r2SCAN+rVV10 run on ZrSn₂S₆ (P-31m, trigonal) finished: enthalpy of formation = -0.9 eV atom⁻¹
DFT-LDA run on NbAu₇ (Fm-3m, cubic) (remark: doubtful: it includes the strain energy of another functional's geometry) finished: enthalpy of formation = 0.2 eV atom⁻¹
HSE run on ordered Mg₀.₅Zn₀.₅O (R3m, rhombohedral) finished: calculated minimum vertical band gap = 3.190 eV; vs measured: Mg0.5Zn0.5O (alloy, P63mc): band gap = 4.5 eV (film)
GGA-PBEsol run on InGa₅P₂As₄ (Pm, monoclinic), biaxial ε∥ = +2.4%, (001) plane (remark: doubtful: the gap is so narrow that the bands may be inverted) finished: harmonic mean of the directional hole effective masses = 0.210 m_e
r²SCAN run on Ir₇Ni₅ (Pmm2, orthorhombic), using the Co₇Ni₅ cell parameters finished: average DOS within approximately ±0.4 eV of the Fermi level = 1.044 states/eV per atom
MEAM (force field) run on Fe₅CoNi (Cm, monoclinic), biaxial ε∥ = -3%, (100) plane finished: strain energy per atom = 9.758 meV/atom, average in-plane stress (σxx + σyy)/2 (tensile > 0) = -2.700 GPa
PET-OMat-S (machine-learned potential) run on HfCrAl₆ (P4/mmm, tetragonal) finished: enthalpy of formation = -0.3 eV atom⁻¹
WC run on Rh8Au (I4/mmm) finished: average DOS within approximately ±0.2 eV of the Fermi level = 1.571 states/eV per atom
PET-OMat-S (machine-learned potential) run on SnHgS2 (P-3m1) (remark: doubtful: it relaxed to a cell whose proportions differ from the given one's by over 8%) finished: mean atomic volume = 29 A^3/atom
PET-OMat-S (machine-learned potential) run on RuNi₃Si₂ (P-6m2, hexagonal) finished: lowest zone-centre optic mode frequency (negative when imaginary) = -68.58 cm^-1
MACE-MPA-0 (machine-learned potential) run on VFe₂Ni₃ (P4/mmm, tetragonal), +2.4% biaxial strain in (001), no Poisson relaxation finished: strain energy per atom = 16.38 meV/atom, average in-plane stress (σxx + σyy)/2 (tensile > 0) = 8.824 GPa
GGA-PBEsol run on Pt₇Ni (Fm-3m, cubic), (001)-layered antiferromagnetic order finished: mean atomic volume = 15 A^3/atom
PET-MAD-S 1.6 (machine-learned potential) run on B₅N₄P (Imm2, orthorhombic) finished: bulk modulus B0 = 303 GPa
WC run on InFeGaF₆ (C2, monoclinic), moments alternating up-down-up-down finished: net spin moment = 0.0 μ_B/atom
GGA-PBEsol run on Ni₆ZnSn (P-6m2, hexagonal) finished: average DOS within approximately ±0.2 eV of the Fermi level = 1.131 states/eV per atom, spin polarization P close to the Fermi level = -35.52 %, largest local magnetic moment (spin contribution) = 0.170 Bohr magnetons
HSE run on Ba3Au2P4 (C2/m) (remark: doubtful) finished: average DOS within approximately ±0.2 eV of the Fermi level = 0.301 states/eV per atom
r²SCAN run on TaTi₅Pt₂ (P-4m2, tetragonal), using the TaTi₅Fe₂ cell parameters finished: bulk modulus B0 = 243 GPa
evGW0@r2SCAN run on In₂PbF₄ (I4/mmm, tetragonal) finished: calculated minimum vertical band gap = 3.516 eV, median optical transition energy = 5.663 eV
PET-MAD-S 1.6 (machine-learned potential) run on AgPtCu2 (P2/c), +1% biaxial strain in the (001) plane finished: strain energy per atom = 2.289 meV/atom, average in-plane stress (σxx + σyy)/2 (tensile > 0) = 2.492 GPa
HSE run on HgGeZn₂Te₄ (C2/m, monoclinic) finished: calculated band gap = 0.0 eV
rSCAN run on ordered Ba₁.₅Sr₀.₅GeO₃ (P-3m1, trigonal) finished: harmonic mean of the directional hole effective masses = 1.022 m_e
HSE run on ordered Sc₄.₅Al₁.₅N (P-3m1, trigonal), pressurized to 4 GPa finished: calculated band gap = 0.0 eV
HSE run on Sr₂Cu₃O₅ (Cmmm, orthorhombic), +0.8% [100] uniaxial strain finished: average DOS within approximately ±0.2 eV of the Fermi level = 0.254 states/eV per atom, strain energy per atom = 0.455 meV/atom, uniaxial stress σ (positive in tension) = 1.298 GPa
DFT-LDA run on Au₂HgSnS₂Te₂ (Fmm2, orthorhombic), using the Ag₂HgSnS₂Te₂ cell parameters finished: average DOS within approximately ±0.2 eV of the Fermi level = 0.156 states/eV per atom